{"formula": "K₃HoV₂O₈ (potassium holmium vanadium oxide)", "sg": "#164", "xc": "DFT (r2SCAN)", "formation energy [eV/atom]": -2.8}
{"formula": "BaMgI₄ (barium magnesium iodide)", "sg": "#62", "xc": "r2SCAN+rVV10", "formation energy [eV/atom]": -1.6}
{"formula": "FeRuSi₄ (iron ruthenium silicide)", "sg": "#64", "xc": "DFT (r2SCAN)", "formation energy [eV/atom]": -0.4}
{"formula": "BaInO", "sg": "Pmma", "xc": "DFT (PBEsol)", "formation energy [eV/atom]": -1.7}
{"formula": "Ta₉Fe₂₁Al₁₀ intermetallic", "sg": "#123", "xc": "DFT (r2SCAN)", "formation energy [eV/atom]": -0.3}
{"formula": "SiP₂ (silicon diphosphide)", "sg": "#62", "xc": "hybrid DFT (HSE06)", "formation energy [eV/atom]": -0.1}
{"formula": "Ca3Cu2O5", "sg": "Immm", "xc": "r2SCAN+U", "formation energy [eV/atom]": -2.3}
{"formula": "Cu₃Se₄ (copper selenide)", "sg": "#166", "xc": "optB86b-vdW", "formation energy [eV/atom]": -0.1}
{"formula": "ZnMnS₂ (zinc manganese sulfide)", "sg": "#115", "xc": "r2SCAN+rVV10", "formation energy [eV/atom]": -1.0}
{"formula": "MgCo₂V₂O₈ (magnesium cobalt vanadium oxide)", "sg": "#12", "xc": "r2SCAN+U", "formation energy [eV/atom]": -2.2}
{"formula": "KNbO₃ (potassium niobate)", "sg": "#9", "xc": "DFT (r2SCAN)", "formation energy [eV/atom]": -2.7, "measured": "KNbO3 (orthorhombic perovskite, Amm2): formation enthalpy -1336 kJ/mol (powder, 298 K, oxide melt solution calorimetry with thermochemical cycle)"}
{"formula": "Ru₃In₂Sb₅ (ruthenium indium antimonide)", "sg": "#139", "xc": "r2SCAN+rVV10", "formation energy [eV/atom]": -0.2}
{"formula": "Zr3O2", "sg": "R-3c", "xc": "DFT (r2SCAN)", "formation energy [eV/atom]": -2.3}
{"formula": "orthorhombic perovskite samarium orthoferrite", "xc": "r2SCAN+U", "formation energy [eV/atom]": -2.8, "measured": "formation enthalpy -1367 kJ/mol (compiled experimental thermochemistry)"}
{"formula": "Nd₂Mn₂O₇ (neodymium manganese oxide)", "sg": "#36", "xc": "r2SCAN+U", "formation energy [eV/atom]": -2.8}
{"formula": "Cs4LiSn8TeI2Cl17", "sg": "P1", "xc": "HSEsol", "formation energy [eV/atom]": -1.3}
{"formula": "Y₂NiIr intermetallic", "sg": "#225", "xc": "DFT (r2SCAN)", "formation energy [eV/atom]": -0.6}
{"formula": "Ga (gallium)", "sg": "#58", "xc": "DFT (PBEsol)", "formation energy [eV/atom]": 0.1}
{"formula": "YTh₅N₄ (yttrium thorium nitride)", "sg": "#164", "xc": "DFT (r2SCAN)", "formation energy [eV/atom]": -1.3}
{"formula": "SrCuPF", "sg": "#123", "xc": "r2SCAN+rVV10", "formation energy [eV/atom]": -2.0}
{"formula": "LaNb₃O₆ (lanthanum niobium oxide)", "sg": "#182", "xc": "DFT (r2SCAN)", "formation energy [eV/atom]": -3.0}
{"formula": "SrTaN₂ (strontium tantalum nitride)", "sg": "#166", "xc": "DFT (PBEsol)", "formation energy [eV/atom]": -1.2}
{"formula": "La₂ZnO₂ (lanthanum zinc oxide)", "sg": "#139", "xc": "DFT (r2SCAN)", "formation energy [eV/atom]": -2.5}
{"formula": "HoScHg intermetallic", "sg": "#62", "xc": "DFT (PBEsol)", "formation energy [eV/atom]": -0.5}
{"formula": "Li₅Al₄ intermetallic", "sg": "#164", "xc": "DFT (r2SCAN)", "formation energy [eV/atom]": -0.2}
{"formula": "Cu2MgO4", "sg": "I41/amd", "case": "no spin", "xc": "r2SCAN+U", "formation energy [eV/atom]": -1.2}
{"formula": "CeInNSe2", "sg": "R-3m", "xc": "DFT (r2SCAN)", "formation energy [eV/atom]": -1.3}
{"formula": "Rb9In4As7", "sg": "Cmce", "xc": "r2SCAN+rVV10", "formation energy [eV/atom]": -0.6}
{"formula": "TiW8Bi", "sg": "I4/mmm", "case": "no spin", "xc": "DFT (r2SCAN)", "formation energy [eV/atom]": 0.0}
{"formula": "CaSiAs₂", "sg": "#33", "xc": "DFT (r2SCAN)", "formation energy [eV/atom]": -0.7}
{"formula": "LiSe (lithium selenide)", "sg": "#194", "xc": "r2SCAN+D4", "formation energy [eV/atom]": -1.0}
{"formula": "DyCuZnGa₂ intermetallic", "sg": "#107", "xc": "DFT (PBEsol)", "formation energy [eV/atom]": -0.5}